First-principles data

formula; space group; system; functional; remark; result; observed
Sr3ScTi2O9; P-3m1; neutral Ti vacancy, 30-atom cell; HSE06; -; density of states within about 0.4 eV of the Fermi level 0.566 states/eV per atom; -
MgHg2STe2; P1; -; r2SCAN; -; calculated band gap 0.45 eV; -
anticotunnite lithia (001); -; 5.8 Å film; EV93; -; electron affinity 1.19 eV; -
Mn3Fe2Co2 (11-20); R-3m; 6.1 Å film; PBEsol; doubtful; "density of states within about 0.2 eV of the Fermi level 1.359 states/eV per atom; spin polarisation near the Fermi level -20.26 %; largest spin moment on one atom 2.921 μB"; -
CaLa2Te3; -; (10-10) thin film, about 12 Å thick ({211} on the underlying cubic axes); PBEsol; -; density of states within about 0.2 eV of the Fermi level 0.834 states/eV per atom; -
SrIr2As2; I4/mmm; Al substituting for As, 1 in 10; PBEsol; -; substitution energy -0.37 eV; -
PdCr2Te4; I4_1/amd; neutral Pd-on-Te antisite defect, 28-atom cell; HSE06; -; "density of states within about 0.4 eV of the Fermi level 0.433 states/eV per atom; spin polarisation near the Fermi level -14.40 %; net spin moment of the cell 24.4 μB; largest spin moment on one atom 3.455 μB"; -
MgLa2Ir3Ge4; P-4m2; -; PBEsol; -; density of states within about 0.4 eV of the Fermi level 0.592 states/eV per atom; -
L12 Pt3Ag; Pm-3m; Zr substituting for Ag, 1 in 8; r2SCAN; -; substitution energy -4.70 eV; -
SnSb2Te4; R-3m; substitutional Pt impurity at the Sb site, 1 in 8; r2SCAN+rVV10; -; substitution energy 0.55 eV; -
Hf2SSe3; P3m1; substitutional Zr impurity at the Hf site (next to 6 Se), 1 in 8; LDA; -; "calculated widest gap near the Fermi level 0.224 eV; calculated gap between filled and empty levels 0.224 eV"; undoped Hf2SSe3 (alloy, P-3m1): band gap 1.35 eV (300 K, optical absorption edge)
Fr2KYBr6 (110); Fm-3m; 12.4 Å film; PBEsol; -; surface energy 0.12 J/m2; -
SrSbAsO6 (11-20); P312; 5.1 Å film; HSEsol; -; ionization energy 7.53 eV; -
HfTa2Nb2C5; R-3m; -; r2SCAN; -; "lattice constant a 3.187 Å; lattice constant c 38.93 Å"; -
Co5GaAl4 (110); P4/mmm; 8.0 Å film; PBEsol; -; surface energy 2.30 J/m2; -
TiMnGaC; P63mc; (10-10) surface, 10.2 Å film; PBEsol; -; surface energy 2.68 J/m2; -
KMgSbBr2Cl4; C2; -; PET-OMat-S (machine-learned potential); -; "transverse speed of sound in a polycrystal 1.399 km/s; elastic Debye temperature 146.3 K"; -
TlCu3S2; C2/m; (100) surface, 13.3 Å film; PBEsol; -; surface energy 0.59 J/m2; -
In2Ga2Se5Te; P1; neutral In interstitial, 30-atom cell; r2SCAN+rVV10; -; calculated gap between filled and empty levels 0.000 eV; -
Y3NiSn5; P31m; substitutional In impurity at the Sn site (9-fold site), 1 in 15; r2SCAN; -; density of states within about 0.4 eV of the Fermi level 0.564 states/eV per atom; -
kapellasite (H6Cu3ZnO6Cl2); -; substitutional Ag impurity at the Cu site, 1 in 6; PBEsol; doubtful: the moment doesn't fit the electron count, so bands are partly filled on this k-mesh; "calculated widest gap near the Fermi level 1.200 eV; calculated gap between filled and empty levels 0.000 eV"; -
Ga3AlPAs3; Pmm2; -; PBEsol; -; mean electron mass 0.07 m_e; -
TiPt7; I4/mmm; -; r2SCAN; -; energy of formation -0.51 eV/atom; -
RuPb2; I4/mcm; -; PBEsol; -; bulk modulus 107 GPa; -